DFT results

MoPt2Si3 (space group Pmc21), -1.5% uniaxial strain along [001] / DFT-PBE / cell volume per atom: 14.8 Å³ per atom [observed: unstrained MoPt2Si3 (Pmc21): volume = 14.57 Å³/atom (293 K, diffraction)]
Pb7S6Se (space group R3m) / DFT (LDA) (remark: doubtful: it relaxed to a cell whose proportions differ from the given one's by over 8%) / cell volume per atom: 31.4 Å³ per atom
half-Heusler YNiSb / DFT-r2SCAN / cell volume per atom: 21.1 Å³ per atom [observed: volume = 20.96 Å³/atom (diffraction)]
BiYO2Te (space group I4mm, tetragonal), [100] axis strained uniaxially by +1.6% / PBE+D3(BJ) / cell volume per atom: 19.5 Å³ per atom